Simulation summary

LiMgVO₄ (Cmcm, no. 63) was studied in r²SCAN, where its V/N equals 11 Å³/atom. As measured, it has a volume of 10.80 Å³/atom (293 K, diffraction).
Within r²SCAN, ZnSi₂O₅ (Pc, no. 7) is found to have a density of 3.11 g cm⁻³, an energy relative to competing phases of 19 meV/atom and a crystal binding energy relative to isolated atoms of 5.80 eV atom⁻¹.
Within r²SCAN, Y4B (Cmcm) (remark: the magnetic order is undecided) is found to have a maximum magnetic moment on an individual atom of 0.46 μ_B, a magnetic polarization J of 0.20 T, an absolute spin polarisation at the Fermi level of 3 % and an energy change from FM to the most stable non-FM ordering of 0.0 meV per magnetic atom.
MgV3Si2O8 (C2/c) was studied in r²SCAN+U, where its density equals 4.35 g cm⁻³ and its energy relative to competing phases equals 19 meV/atom.
Within r²SCAN, V2Mn4Si5 (Ibam) is found to have a density of 5.71 g cm⁻³, an energy relative to competing phases of 5 meV/atom, a crystal binding energy relative to isolated atoms of 4.58 eV atom⁻¹ and a DOS(EF) of 0.53 per eV per atom.
Within r²SCAN+U, CrO2 (I-42d) is found to have a calculated electronic band gap of 0.0 eV.
NbSbSe₄ (P-6m2, no. 187) was studied in r²SCAN+rVV10, where its V/N equals 24 Å³/atom.
Ag2Pt3S4 (P21/c) was studied in r²SCAN+rVV10, where its magnetic moment equals 0.0 Bohr magnetons per atom.
Within r²SCAN+rVV10, Cu₂Hg₂SnSe₅ (Cc, no. 9) is found to have a magnetic moment of 0.0 Bohr magnetons per atom.
AlTi₂N₃ (P3m1, no. 156) was studied in r²SCAN, where its magnetic moment equals 0.0 Bohr magnetons per atom.
Within r²SCAN, Sc₆Ni₈Ir₈Si₇ (Fm-3m, no. 225) is found to have a magnetic moment of 0.0 Bohr magnetons per atom.
Within r²SCAN, Cr₆PdGa₄ (P4/mmm, no. 123) is found to have a highest Γ-point phonon frequency without LO–TO splitting of 272 cm^-1.
Within r²SCAN, InNb₃O₆ (P6₃22, no. 182) is found to have a ΔHf of -2.4 eV atom⁻¹.
ZrMoGa3 (Cmme) was studied in r²SCAN, where its ΔHf equals -0.4 eV atom⁻¹.
FeCo₄ (I4/m, no. 87) was studied in r²SCAN, where its density equals 8.70 g cm⁻³, its energy relative to competing phases equals 7 meV/atom, its crystal binding energy relative to isolated atoms equals 4.80 eV atom⁻¹ and its DOS(EF) equals 0.73 per eV per atom.
Within r²SCAN+rVV10, Si₃As₂Se₃ (C2, no. 5) is found to have a density of 4.17 g cm⁻³, an energy relative to competing phases of 38 meV/atom and a crystal binding energy relative to isolated atoms of 3.88 eV atom⁻¹.
MgCrO4 (Cmcm) was studied in r²SCAN, where its ΔHf equals -2.3 eV atom⁻¹. In experiments on MgCrO4 (phase not stated), the formation enthalpy is -321.1 kcal/mol (298 K).
Within r²SCAN, Ni9N (P312) is found to have a V/N of 10 Å³/atom.
LiMn2H4 (Fd-3m) was studied in r²SCAN, where its magnetic moment equals 0.8 Bohr magnetons per atom.
Within r²SCAN, Y₂Rh₂Hg₃Zn₅ (Pm, no. 6) is found to have a density of 10.36 g cm⁻³, a crystal binding energy relative to isolated atoms of 2.76 eV atom⁻¹ and a DOS(EF) of 0.039 per eV per atom.
Al3C2 (P-3m1) was studied in r²SCAN, where its V/N equals 12 Å³/atom.
Within r²SCAN, TiVN₂ (R-3m, no. 166) (nonmagnetic calculation) is found to have a shear modulus of elasticity of 198 GPa and an E of 490 GPa.
Within HSE06, GeTc₂O₆ (Pbcn, no. 60) is found to have a V/N of 10 Å³/atom.
VCo₃Be₂ (P-3m1, no. 164) was studied in r²SCAN, where its bulk elastic modulus equals 197 GPa.
Ge₃Se₄ (Pm, no. 6) was studied in r²SCAN+rVV10, where its density equals 5.12 g cm⁻³, its energy relative to competing phases equals 95 meV/atom, its crystal binding energy relative to isolated atoms equals 3.46 eV atom⁻¹ and its DOS(EF) equals 0.12 per eV per atom.
The (10-2) surface of VCrMn4Co6B6 (Pm) was studied in r²SCAN, where its surface formation energy equals 3.1 J/m2.
Sn₃O₂ (Cmme, no. 67) was studied in r²SCAN+rVV10, where its V/N equals 19 Å³/atom.
FeNiGe (Cmcm, no. 63) was studied in r²SCAN, where its ΔHf equals -0.1 eV atom⁻¹.
Within r²SCAN+rVV10, the (110) surface of Cu₃In₂Ga₃P₂S₆ (I-43m, no. 217) is found to have a surface formation energy of 0.7 J/m2.
Within LAK, Cs₂RbK₆P₃ (P-3m1, no. 164) is found to have a V/N of 32 Å³/atom.
MgOs2O6 (Pbcn) was studied in r²SCAN, where its shear modulus of elasticity equals 82 GPa and its E equals 211 GPa.
Within r²SCAN, Y2O2(CN2) (P-3m1) is found to have a shear modulus of elasticity of 28 GPa and an E of 78 GPa.